With GGA-PBE, we obtain for lutetium molybdenum boride (LuMoB₄) in P6̄2m an average volume per atom of 10.6 Å³ per atom.
With r²SCAN, we obtain for rubidium cadmium oxide (Rb₂CdO₂) in Ibam an average volume per atom of 21.3 Å³ per atom.
With HSE, we obtain for nickel manganese sulfide (NiMnS₂) in P6₃mc a calculated minimum vertical gap between the valence and conduction bands of 2.31 eV.
With HSE, we obtain for rubidium bismuth tungsten oxide (RbBiW₂O₈) in P3̄m1 a calculated energy band gap of 5.14 eV.
With r²SCAN, we obtain for gold lead phosphide (Au₂PbP₂) in Cmcm a crystal density of 10.41 g/cm³, a ΔE vs. competing phases of -37 meV per atom, an atomisation energy per atom of 3.47 eV atom⁻¹ and a DOS at E_F of 0.34 per eV per atom.
Calculations on Sc₂BeGeSi in Cmmm with r²SCAN yield a modulus of rigidity of 71 GPa and a tensile modulus of 173 GPa.
Calculations on nickel vanadium oxide (NiVO₃) in Cc with r2SCAN+U yield a maximum on-site magnetic moment of 1.64 μB, a spontaneous magnetization of 0.00 T and a magnetic energy difference ΔE = E_other − E_FM (lowest-energy other order) of -13.6 meV per magnetic atom.
Calculations on strontium yttrium iron oxide (Sr₂Y₂Fe₄O₁₁) in Pm with r²SCAN yield a ΔE_f of -2.56 eV atom⁻¹.
With r2SCAN+rVV10, we obtain for rubidium niobate in P4/mbm an average volume per atom of 13.5 Å³ per atom. In the lab, RbNbO3 (P-1) shows a volume of 17.27 Å³/atom (diffraction).
With two-component LDA, we obtain for CsCu3Se2 in C2/c a bulk positron lifetime of 283 ps.
With r²SCAN, we obtain for β-lithium aluminum hydride a ΔE_f of -0.19 eV atom⁻¹. When LiAlH4 (monoclinic, P21/c) is measured, the formation enthalpy is -117 kJ/mol, or -0.202 eV/atom (298.15 K).
With r²SCAN, we obtain for strontium lutetium niobium oxide (Sr₂LuNbO₆) in I4/m a crystal density of 6.49 g/cm³, a ΔE vs. competing phases of 10 meV per atom and an atomisation energy per atom of 6.53 eV atom⁻¹.
With r2SCAN+U, we obtain for copper dichromate in C2/c (remark: the magnetic order is undecided) a maximum on-site magnetic moment of 0.66 μB, a spontaneous magnetization of 0.00 T and a magnetic energy difference ΔE = E_other − E_FM (lowest-energy other order) of 0.0 meV per magnetic atom.
Calculations on manganese molybdenum oxide (Mn₂Mo₃O₁₁) in C2 with r2SCAN+U yield a crystal density of 3.07 g/cm³.
With r2SCAN+rVV10, we obtain for cesium copper titanium sulfide (CsCu₃TiS₄) in P2 a crystal density of 3.82 g/cm³, a ΔE vs. competing phases of 8 meV per atom and an atomisation energy per atom of 4.37 eV atom⁻¹.
With r²SCAN, we obtain for potassium magnesium aluminum phosphide (KMgAlP₂) in I4̄m2 an electronic part of the relative permittivity at the r²SCAN level of 5.74.
Calculations on cesium lithium phosphide (CsLi₂P) in Pmmn with r²SCAN yield a ΔE_f of -0.65 eV atom⁻¹.
With HSE, we obtain for cesium triiodide in Pnma a calculated minimum vertical gap between the valence and conduction bands of 2.77 eV. As measured, CsI3 (Pnma) has a band gap of 1.79 eV (single crystal).
With GGA-PBEsol, we obtain for Cs₂Mo₃AsS₂ in Amm2 a magnetization M of 0.00 Bohr magnetons per atom.
Calculations on MnMo2O7 in R-3 (temperature: 800) with PET-OMat, by classical dynamics at 300 K yield a linear thermal expansivity at room temperature by molecular dynamics using a universal machine-learned force field of 1.9 10⁻⁶/K.
Calculations on intermetallic CrCoPt₂ in P4/mmm with r²SCAN yield a K_0 of 198 GPa.
Calculations on Y3Mn5Fe in P1 with r²SCAN yield a magnetization M of 0.24 Bohr magnetons per atom.
With r²SCAN, we obtain for K3(B12H12)Cl in R-3m a magnetization M of 0.00 Bohr magnetons per atom.
Calculations on OsSi3P3H in Cmc21 with r²SCAN yield an average volume per atom of 15.1 Å³ per atom.